According to r2SCAN meta-GGA, ThRu2Ge2 [I4/mmm] (-0.8% uniaxial strain along [110]) has a cell volume per atom of 18.2 Å^3/atom. As measured, unstrained MgO (Fm-3m) has a volume of 9.34 Å³/atom (296 K, diffraction). According to SevenNet-l3i5+D3(BJ) (machine-learned potential), MgO (magnesium oxide) [P4_2/mnm] (+2% uniaxial strain along [001]) has a cell volume per atom of 12.4 Å^3/atom. At the DFT (PBEsol) level, ordered Ge0.5Sn0.5O2 [P321] shows a cell volume per atom of 20.4 Å^3/atom. At the GFN1-xTB (tight binding) level, B3NP2 [P3m1] (+1.5% uniaxial strain along [11-20]) shows a cell volume per atom of 10.1 Å^3/atom. At the DFT (PBE) level, Ta3NbO10 [Pmm2] (+3% uniaxial strain along [001]) shows a cell volume per atom of 12.9 Å^3/atom. At the DFT (PBEsol) level, NbWSi4 [F222] shows a cell volume per atom of 13.9 Å^3/atom. According to r2SCAN meta-GGA, GeSc2Te4 [I-4m2] has a cell volume per atom of 29.2 Å^3/atom. According to DFT (PBEsol), HfZrTiO6 [P3m1] has a cell volume per atom of 10.2 Å^3/atom. At the PET-OMat-S (machine-learned potential) level, BaSrMgWO6 [F-43m] shows a cell volume per atom of 13.4 Å^3/atom. At the revTPSS level, Ag2Ca2SbAs [Pmm2] shows a cell volume per atom of 24.2 Å^3/atom. At the DFT (PBE) level, Ba3Zr2S4Te3 [I4mm] (at 4 GPa) shows a cell volume per atom of 29.6 Å^3/atom. Measurements on NbSi2 (P6222) find a volume of 14.60 Å³/atom (diffraction). At the DFT (PBEsol) level, NbSi2 [Fm-3m] shows a cell volume per atom of 17.9 Å^3/atom. According to DFT-LDA, HfZr2TiO8 [C222] has a cell volume per atom of 13.1 Å^3/atom. In experiments on HfSi (Pnma), the volume is 16.97 Å³/atom (diffraction). At the PET-OMat-S (machine-learned potential) level, HfSi (hafnium monosilicide) [P6_3/mmc] shows a cell volume per atom of 20.1 Å^3/atom. At the vdW-DF-cx level, AlBNSb [Cm] (-2.25% uniaxial strain along [010]) shows a cell volume per atom of 15.9 Å^3/atom. At the DFT (PBEsol) level, GeSi2O6 [C2] (+2.4% biaxial strain in the (001) plane) shows a cell volume per atom of 13.5 Å^3/atom. According to DFT (PBE), ZrS2 [P42/nmc] has a cell volume per atom of 20.8 Å^3/atom. According to DFT (PBE), HfTaFe4 [P-3m1] has a cell volume per atom of 13.6 Å^3/atom. According to DFT (PBE), Sr2Cu3InO7 [Pmmm] (at 8 GPa) has a cell volume per atom of 11.9 Å^3/atom. At the PET-OMat-S (machine-learned potential) level, Y4Sc2InGaN8 [Pm] shows a cell volume per atom of 13.1 Å^3/atom. At the PET-OMat-S (machine-learned potential) level, FeSi-type RuGe (-1.5% biaxial strain in the (001) plane) shows a cell volume per atom of 14.5 Å^3/atom. When Ag3Sb (Pmm2) is measured, the volume is 18.93 Å³/atom (diffraction). According to DFT (PBEsol), Ag3Sb [Pm-3m] has a cell volume per atom of 18.5 Å^3/atom. According to DFT (PBEsol), Sn2GeSi5 [Cmm2] has a cell volume per atom of 23.6 Å^3/atom. Experiment gives unstrained Nd2CuO4 (I4/mmm) a volume of 13.57 Å³/atom (293 K, diffraction). According to MACE-MPA-0 (machine-learned potential), T′-neodymium cuprate [I4/mmm] (-1% biaxial strain in the (001) plane) has a cell volume per atom of 13.8 Å^3/atom. When unstrained MoSi2 (I4/mmm) is measured, the volume is 13.42 Å³/atom (diffraction). At the DFT (PBEsol) level, C40 molybdenum disilicide (+3.6% biaxial strain in the (0001) plane) shows a cell volume per atom of 14.0 Å^3/atom. At the r2SCAN meta-GGA level, Cd5ZnO6 [P-3m1] (at 10 GPa) shows a cell volume per atom of 11.9 Å^3/atom. According to r2SCAN meta-GGA, Ba2BiTaO6 [P2_1/c] has a cell volume per atom of 15.7 Å^3/atom. According to r2SCAN meta-GGA, Ba2InTaO6 (barium indium tantalate) [Fm-3m] has a cell volume per atom of 14.4 Å^3/atom. According to PET-MAD-S 1.6 (machine-learned potential), Zn3S2Se [P3m1] (-3% biaxial strain in the (0001) plane) has a cell volume per atom of 19.8 Å^3/atom. Experimentally, ZrN (Fm-3m) has a volume of 11.99 Å³/atom (diffraction). According to PW91, rock-salt zirconium nitride has a cell volume per atom of 12.2 Å^3/atom. At the SevenNet-l3i5 (machine-learned potential) level, FeMn2Ni [P4/mmm] (remark: not the ground state; doubtful: it relaxed to a cell whose proportions differ from the given one's by over 8%) shows a cell volume per atom of 10.8 Å^3/atom. At the RPBE+D3 level, Mg3ZnO4 [Pm-3m] shows a cell volume per atom of 9.8 Å^3/atom.